With DFT (PBE), we obtain for IGZO (InGaZnO4) in R3m an E_form of -1.64 eV per atom.
Calculations on InAlO3 in Cm with DFT-LDA (remark: doubtful: it includes the strain energy of another functional's geometry) yield an E_form of -2.47 eV per atom.
With DFT (PBEsol), we obtain for Ga5AlSb6 in C222 an E_form of -0.12 eV per atom.
With PBE+D4, we obtain for ordered Ga0.75Al0.25As0.75Sb0.25 in P3m1 (remark: doubtful: it includes the strain energy of another functional's geometry) an E_form of -0.24 eV per atom.
Calculations on ordered ScIn0.5Ga0.5Si2O7 in C2 with vdW-DF2 (remark: doubtful: it includes the strain energy of another functional's geometry) yield an E_form of -2.79 eV per atom.
With PET-MAD-S 1.6+D3(BJ) (machine-learned potential), we obtain for NaSb in P21/c an E_form of -0.45 eV per atom. In the lab, NaSb (P21/c) shows a formation enthalpy of -66.2 kJ/mol (at 298 K).
With r2SCAN meta-GGA, we obtain for Pb3ZrHf2O9 in Amm2 an E_form of -2.82 eV per atom.
Calculations on TiCoCuAl in P4mm with DFT (PBE) (remark: doubtful: it includes the strain energy of another functional's geometry) yield an E_form of -0.35 eV per atom.
With DFT (PBEsol), we obtain for TiAl3O6 in R3 an E_form of -2.98 eV per atom.
With PET-OMat-S (machine-learned potential), we obtain for Co2HfSi2 in I4/mmm an E_form of -0.75 eV per atom.
Calculations on Si4GeCSn2 in Cm with PET-OMAD-S (machine-learned potential) yield an E_form of 0.25 eV per atom.
Calculations on a sheet of BN in Fmm2 (1 layer) with DFT-LDA (remark: doubtful: it includes the strain energy of another functional's geometry) yield an E_form of -1.48 eV per atom.
Calculations on α-lithium nitride with PBE+D3 (remark: doubtful: it includes the strain energy of another functional's geometry) yield an E_form of -0.48 eV per atom. When Li3N (P6/mmm) is measured, the formation enthalpy is -165 kJ/mol (298 K).
With DFT (PBE), we obtain for antifluorite Li2S in Fm-3m an E_form of -1.36 eV per atom. Experimentally, it has a formation enthalpy of -441 kJ/mol (298 K).
With DFT (PBEsol), we obtain for HfZr4TaNbN7 in Cm (remark: doubtful: it includes the strain energy of another functional's geometry) an E_form of -1.72 eV per atom.
Calculations on NaAu2CdGe2 in Imm2 with DFT (PBE) yield an E_form of -0.18 eV per atom.
With DFT (PBE), we obtain for MoGeSi in I4mm (remark: doubtful: it includes the strain energy of another functional's geometry) an E_form of -0.21 eV per atom.
With r2SCAN meta-GGA, we obtain for ordered Tl3Si0.5Ge0.5F7 in Cmmm an E_form of -2.52 eV per atom.
With DFT (PBE), we obtain for karrooite (magnesium dititanate) an E_form of -3.00 eV per atom. In the lab, it shows a formation enthalpy of -2509 kJ/mol, or -3.251 eV/atom (298 K, NIST-JANAF thermochemical tables).
With DFT (PBE), we obtain for TiPtNiAl3 in Amm2 (remark: doubtful: it includes the strain energy of another functional's geometry) an E_form of -0.63 eV per atom.
Calculations on ordered Si0.5Ge0.5 in R-3m with PET-OMAD-S (machine-learned potential) yield an E_form of 0.01 eV per atom.
With r2SCAN meta-GGA, we obtain for GaAl6N7 in R3m an E_form of -1.52 eV per atom.
With PET-OMAD-S (machine-learned potential), we obtain for PdAuCu2Sn2 in I4mm an E_form of -0.21 eV per atom.
Calculations on orthorhombic magnesium germanium nitride in Pna2_1 with MACE-MPA-0 (machine-learned potential) yield an E_form of -0.65 eV per atom.